First-principles data

With r²SCAN, we obtain for Ti2SiC in P63/mmc a formation enthalpy of -0.86 eV atom⁻¹. Calculations on TaNbN2Br2 in Pmm2 with r²SCAN+rVV10 yield a formation enthalpy of -1.18 eV atom⁻¹. With r²SCAN, we obtain for rhombohedral zinc cyanamide in R3m, no. 160 a formation enthalpy of -0.09 eV atom⁻¹. With PBEsol, we obtain for rhombohedral potassium trifluorostannate(II) in R3c, no. 161 a formation enthalpy of -2.48 eV atom⁻¹. Calculations on PaPtSn in F-43m with PBEsol yield a formation enthalpy of -0.72 eV atom⁻¹. Calculations on CsBr2Cl in P4/mmm with r²SCAN+rVV10 yield a formation enthalpy of -1.13 eV atom⁻¹. With r²SCAN+rVV10, we obtain for RbCl5 in Cm a formation enthalpy of -0.90 eV atom⁻¹. With r²SCAN, we obtain for orthorhombic Ta2SnPbS4 in Pmm2, no. 25 (no spin) a formation enthalpy of -0.97 eV atom⁻¹. With HSE06, we obtain for monoclinic Al2Cu2Se3S in C2, no. 5 a formation enthalpy of -0.85 eV atom⁻¹. With r²SCAN, we obtain for hexagonal Pd2LiNa in P-6m2, no. 187 a formation enthalpy of -0.23 eV atom⁻¹. Calculations on rhombohedral Pb2BaSb2As2 in R-3m, no. 166 with r²SCAN yield a formation enthalpy of -0.51 eV atom⁻¹. With r²SCAN+U, we obtain for monoclinic lithium nickel oxide in C2/m, no. 12 a formation enthalpy of -1.50 eV atom⁻¹. In the lab, LiNiO2 (R-3m) shows a formation enthalpy of -593.2 kJ/mol (powder, 298 K, high-temperature oxide melt drop solution calorimetry). Calculations on hexagonal AgCa2PI2 in P63/mmc, no. 194 with r²SCAN+rVV10 yield a formation enthalpy of -1.34 eV atom⁻¹. Calculations on cubic calcium titanate with HSE06 yield a formation enthalpy of -3.22 eV atom⁻¹. Measurements on CaTiO3 (Pnma) find a formation enthalpy of -397.4 kcal/mol. Calculations on Hg4Sc2O5 in C2/m with r²SCAN yield a formation enthalpy of -1.83 eV atom⁻¹. Calculations on K3(PF6)2I in R-3c with r²SCAN+rVV10 yield a formation enthalpy of -2.89 eV atom⁻¹.